Simulation summary

At the DFT-PBEsol level, MnCoNi2 (Pmm2) shows a mean atomic volume of 11 Å³/atom.

According to DFT-PBEsol, zinc-blende GaSb (F-43m) has a polycrystalline shear modulus in the Voigt-Reuss-Hill approximation of 30.75 GPa, an aggregate Young's modulus Y (VRH) of 76.83 GPa, a C11 of 80.26 GPa, a C12 of 36.43 GPa, a C44 of 38.59 GPa and a VRH Poisson's ratio of 0.249. When GaSb (F-43m) is measured, the shear modulus is 34 GPa (polycrystal, 298 K), the Young's modulus is 76 GPa (sphalerite), the C11 is 88 GPa, the C12 is 40.33 GPa (cubic, single crystal, 298 K), the C44 is 43.25 GPa and the Poisson's ratio is 0.248 (isotropic average of measured elastic constants).

According to DFT-PBE, RbLaIrO4 (I4mm) (-1% biaxial strain in the (100) plane) has a D(E) averaged from about 0.2 eV below to about 0.2 eV above EF of 0.523 states/eV per atom, an E(ε) − E(0) of 0.198 meV atom⁻¹ and a half-trace of the in-plane stress tensor (compression negative) of -1.351 GPa.

According to DFT-PBEsol, Ba2TiSnO6 (P4/mmm) (+1.6% biaxial strain in the (001) plane) has an E(ε) − E(0) of 6.441 meV atom⁻¹ and a half-trace of the in-plane stress tensor (compression negative) of 4.936 GPa.

According to SevenNet-l3i5 (machine-learned potential), SrCdO2 (R-3m) has a lowest zone-centre optic mode frequency (negative when imaginary) of 89.72 cm^-1.

According to DFT-PBEsol, InGa5Sb2As4 (Pm) has a mean atomic volume of 26 Å³/atom.

According to RPBE, a two-dimensional structure of ordered Sb2Se0.5Te2.5 has an E_vac − E_CBM of 4.0 eV.

According to r²SCAN+D3(BJ), a sheet of ScAsSe2Te (remark: without LO-TO splitting) has a highest Γ-point phonon frequency of 267 cm^-1.

According to PBEsol+D3(BJ), 2H-SnS2 (P-3m1) (+3% biaxial strain in the (0001) plane) has a mean atomic volume of 21 Å³/atom.

According to SevenNet-l3i5 (machine-learned potential), AlGaO3 (R3c) has an enthalpy of formation of -2.4 eV per atom.

According to DFT (LDA), Tl5Bi3 (I4/mcm) (+1.5% uniaxial strain along [100]) has a D(E) averaged from about 0.4 eV below to about 0.4 eV above EF of 0.521 states/eV per atom, an E(ε) − E(0) of 0.462 meV atom⁻¹ and a σ_uniaxial (tensile > 0) of 0.285 GPa.

According to DFT-PBE, GeSi2O6 (C2) (+1% biaxial strain in the (001) plane) has an E(ε) − E(0) of 0.444 meV atom⁻¹ and a half-trace of the in-plane stress tensor (compression negative) of 0.800 GPa.

At the DFT (LDA) level, In3GaSe4 (I-42m) (+0.5% biaxial strain in the (001) plane) shows a cell parameter a of 7.843 Å, a c-axis lattice parameter of 6.425 Å, a density of 6.134 g/cm^3, a mean NN distance of 2.642 Å, a minimum first-shell distance around In of 2.588 Å and a distance from indium to the furthest atom in its first coordination sphere of 3.379 Å.

At the DFT-r2SCAN level, W2MoS9 (P-3m1) shows a D(E) averaged from about 0.4 eV below to about 0.4 eV above EF of 0.605 states/eV per atom.

At the GFN1-xTB (tight binding) level, SnSi2 (Imma) (on the lattice of GeSi2) shows a bulk elastic modulus of 118 GPa.

At the DFT-PBEsol level, FeSi-type ruthenium monosilicide (at 6 GPa) shows a mean atomic volume of 13 Å³/atom.

At the SevenNet-0 (machine-learned potential) level, Ti4NbN5 (R-3m) shows a C44 of 180.5 GPa.

According to DFT-PBE, KZrPBr2 (P-6m2) has a mean atomic volume of 32 Å³/atom.

At the AM05 level, ZrHf5N6 (C2/m) shows an enthalpy of formation of -2.0 eV per atom.

According to DFT-PBEsol, WMo5C6 (Amm2) has a D(E) averaged from about 0.4 eV below to about 0.4 eV above EF of 0.213 states/eV per atom.

According to revTPSS, Ta4WTiC6 (C2/m) has a D(E) averaged from about 0.4 eV below to about 0.4 eV above EF of 0.326 states/eV per atom.

According to DFT-PBEsol, ordered Sn0.5Si0.5O2 (P2_1) (+0.75% uniaxial strain along [001]) has a cell parameter a of 5.255 Å, a lattice parameter b of 8.858 Å, a c-axis lattice parameter of 5.333 Å, a density of 3.229 g/cm^3, a mean NN distance of 1.677 Å and a minimum first-shell distance around O of 1.614 Å.

At the PET-OMAD-S+D3(BJ) (machine-learned potential) level, ordered Cd0.8Hg0.2Te (I-4) (-1% biaxial strain in the (001) plane) shows an E(ε) − E(0) of 0.659 meV atom⁻¹ and a half-trace of the in-plane stress tensor (compression negative) of -0.335 GPa.

According to DFT (LDA), Li2SeO3 (Cc) has a θD^el of 428.9 K.

At the MACE-MPA-0 (machine-learned potential) level, Ru2NiGe2Si (P3m1) shows a lowest zone-centre optic mode frequency (negative when imaginary) of 68.96 cm^-1.

At the PET-OMat-S (machine-learned potential) level, Si7C (Amm2) (-3.6% biaxial strain in the (001) plane) shows a mean atomic volume of 17 Å³/atom.

According to PET-OMAD-S+D3(BJ) (machine-learned potential), SrHfSb2Te2 (P4mm) (-0.75% biaxial strain in the (100) plane) has a mean atomic volume of 26 Å³/atom.

At the DFT-PBEsol level, HfSiC2 (P63mc) (P3m1 order with 50% unlike pairs) (remark: doubtful: it includes the strain energy of another functional's geometry) shows an energy per atom referenced to the P3m1-ordered phase with 25% unlike pairs of 59.90 meV atom⁻¹.

At the MACE-MPA-0 (machine-learned potential) level, Ni2AlSb (P4mm) (+3% biaxial strain in the (100) plane) shows an E(ε) − E(0) of 5.319 meV atom⁻¹ and a half-trace of the in-plane stress tensor (compression negative) of 1.782 GPa.

At the DFT-PBE level, PbSnSTe (P4/mmm) shows an enthalpy of formation of -0.3 eV per atom.

At the DFT-PBEsol level, tetragonal scheelite bismuth vanadate (started as I41/a) shows a theoretical bandgap of 2.1 eV.

According to DFT-r2SCAN, Ga3AsSb2 (I-4m2) (on the lattice of In3AsSb2) has a mean NN distance of 2.759 Å and a mean bond length between the Ga site and its 4 nearest neighbours of 2.777 Å.